DFT results

## GeSi5 in #156, neutral Si monovacancy (V_{Si}) (site 3 of 5), calculated in a cell of 24 atoms
B3LYP results
calculated maximum bandgap in the neighbourhood of the Fermi energy: 1.863 eV
calculated highest occupied to lowest unoccupied eigenvalue gap: 1.863 eV

## gamma-Ge3N4 in Fd-3m
GGA-PBE results
calculated maximum bandgap in the neighbourhood of the Fermi energy: 2.224 eV
calculated highest occupied to lowest unoccupied eigenvalue gap: 2.224 eV

## Sc2O2Se in #139, neutral Se self-interstitial (Se_{i}), calculated in a cell of 25 atoms
HSE06+D3(BJ)-ATM results
calculated maximum bandgap in the neighbourhood of the Fermi energy: 1.644 eV
calculated highest occupied to lowest unoccupied eigenvalue gap: 1.644 eV

## GeSi2N4 in #9, substitutional C on the N site (C_{N}) (site 4 of 4), substituted fraction x = 1/16
r2SCAN meta-GGA results
remark: doubtful
calculated maximum bandgap in the neighbourhood of the Fermi energy: 1.630 eV

## In2Al2P3As in Pm, Se substituting for As, 1 in 4
rSCAN results
calculated maximum bandgap in the neighbourhood of the Fermi energy: 1.443 eV
calculated highest occupied to lowest unoccupied eigenvalue gap: 0.000 eV

## SiGe2N4 in P21/m, Sb substituting for Si, 1 in 4
HSE03 results
calculated maximum bandgap in the neighbourhood of the Fermi energy: 2.162 eV
calculated highest occupied to lowest unoccupied eigenvalue gap: 0.000 eV

## BaTiO3 in #6, neutral Ba monovacancy (V_{Ba}), calculated in a cell of 30 atoms
RPBE results
remark: doubtful: the moment doesn't fit the electron count, so bands are partly filled on this k-mesh
calculated maximum bandgap in the neighbourhood of the Fermi energy: 1.926 eV
calculated highest occupied to lowest unoccupied eigenvalue gap: 0.000 eV
observed: undoped BaTiO3 (perovskite, P4mm): band gap = 3.3 eV (approximate)

## Sc2InAlN4 in Pmm2, Cd substituting for Al, 1 in 4
B3LYP results
remark: doubtful: a missing or small moment may come from starting with too little spin, or none
calculated maximum bandgap in the neighbourhood of the Fermi energy: 2.422 eV
net magnetic moment of the simulation cell (spin only): 0.000 μB
largest atomic spin magnetic moment: 0.000 μB

## Mo4S3Se4Te in #6
DFT-LDA results
calculated maximum bandgap in the neighbourhood of the Fermi energy: 0.608 eV
calculated highest occupied to lowest unoccupied eigenvalue gap: 0.608 eV

## wurtzite ZnO in #186, substitutional Cu on the Zn site (Cu_{Zn}), substituted fraction x = 1/18
GGA-PBEsol results
remark: doubtful
calculated maximum bandgap in the neighbourhood of the Fermi energy: 0.399 eV
observed: undoped ZnO (wurtzite, P63mc): band gap = 3.2 eV

## ordered Ge0.25Si0.75 in #156
GFN1-xTB (tight binding) results
calculated maximum bandgap in the neighbourhood of the Fermi energy: 0.402 eV
calculated highest occupied to lowest unoccupied eigenvalue gap: 0.402 eV

## ordered Mg0.375Zn0.625O in #44, substitutional La on the Mg site (La_{Mg}) (site 2 of 3), substituted fraction x = 1/6
PBE+D3(BJ) results
calculated maximum bandgap in the neighbourhood of the Fermi energy: 1.611 eV
calculated highest occupied to lowest unoccupied eigenvalue gap: 0.000 eV

## Cu2InGaO4 in Pnnm
GGA-PBE results
calculated maximum bandgap in the neighbourhood of the Fermi energy: 0.424 eV
calculated highest occupied to lowest unoccupied eigenvalue gap: 0.424 eV

## MnBi2Te4 in #166, neutral Mn monovacancy (V_{Mn}), calculated in a cell of 28 atoms
DFT-LDA results
remark: doubtful: the moment doesn't fit the electron count, so bands are partly filled on this k-mesh
calculated maximum bandgap in the neighbourhood of the Fermi energy: 0.252 eV
calculated highest occupied to lowest unoccupied eigenvalue gap: 0.000 eV
observed: undoped MnBi2Te4 (R-3m): band gap = 0.17 eV (single crystal, 30 K, infrared interband onset)

## HfSnS4 in #156
HSE06@PBE results
calculated maximum bandgap in the neighbourhood of the Fermi energy: 2.053 eV
calculated highest occupied to lowest unoccupied eigenvalue gap: 2.053 eV

## WMo3Se3S3Te2 in #6, neutral Te monovacancy (V_{Te}) (next to 1 Mo and 2 W), calculated in a cell of 24 atoms
HSE06@PBE results
calculated maximum bandgap in the neighbourhood of the Fermi energy: 0.921 eV
calculated highest occupied to lowest unoccupied eigenvalue gap: 0.921 eV

## CaCH2O3Cl in #12, substitutional La on the Ca site (La_{Ca}), substituted fraction x = 1/4
vdW-DF-cx results
calculated maximum bandgap in the neighbourhood of the Fermi energy: 3.172 eV
calculated highest occupied to lowest unoccupied eigenvalue gap: 0.182 eV

## W2SSe3 in P-3m1
optB88-vdW results
calculated maximum bandgap in the neighbourhood of the Fermi energy: 0.637 eV
calculated highest occupied to lowest unoccupied eigenvalue gap: 0.637 eV

## SiGe3O8 in C2
WC results
calculated maximum bandgap in the neighbourhood of the Fermi energy: 3.860 eV
calculated highest occupied to lowest unoccupied eigenvalue gap: 3.860 eV

## NbN in #109, substitutional Ti on the Nb site (Ti_{Nb}), substituted fraction x = 1/18
GGA-PBEsol results
calculated maximum bandgap in the neighbourhood of the Fermi energy: 0.265 eV
calculated highest occupied to lowest unoccupied eigenvalue gap: 0.000 eV
observed: undoped NbN (Fm-3m): band gap = 0 eV (a metal, no gap)

## demicheleite-(Cl) (BiSCl), neutral S antisite on the Cl site (S_{Cl}), calculated in a cell of 24 atoms
PBEsol+D3 results
calculated maximum bandgap in the neighbourhood of the Fermi energy: 1.264 eV
calculated highest occupied to lowest unoccupied eigenvalue gap: 0.144 eV
observed: undoped BiSCl (Pnma): band gap = 1.89 eV (experimental value quoted from Springer Materials)

## MgNiO2 in R-3m, neutral O interstitial, 28-atom cell
PBE0 results
calculated maximum bandgap in the neighbourhood of the Fermi energy: 5.315 eV
calculated highest occupied to lowest unoccupied eigenvalue gap: 5.315 eV
net magnetic moment of the simulation cell (spin only): 14 μB
largest atomic spin magnetic moment: 1.692 μB

## ordered Mg0.6Zn0.4O in #12, neutral O monovacancy (V_{O}) (next to 2 Mg and 4 Zn), calculated in a cell of 30 atoms
HSEsol results
calculated maximum bandgap in the neighbourhood of the Fermi energy: 2.853 eV
calculated highest occupied to lowest unoccupied eigenvalue gap: 2.853 eV

## CdZn2Te3 in #156, neutral Zn antisite on the Cd site (Zn_{Cd}), calculated in a cell of 24 atoms
mBJ results
calculated maximum bandgap in the neighbourhood of the Fermi energy: 2.025 eV
calculated highest occupied to lowest unoccupied eigenvalue gap: 2.025 eV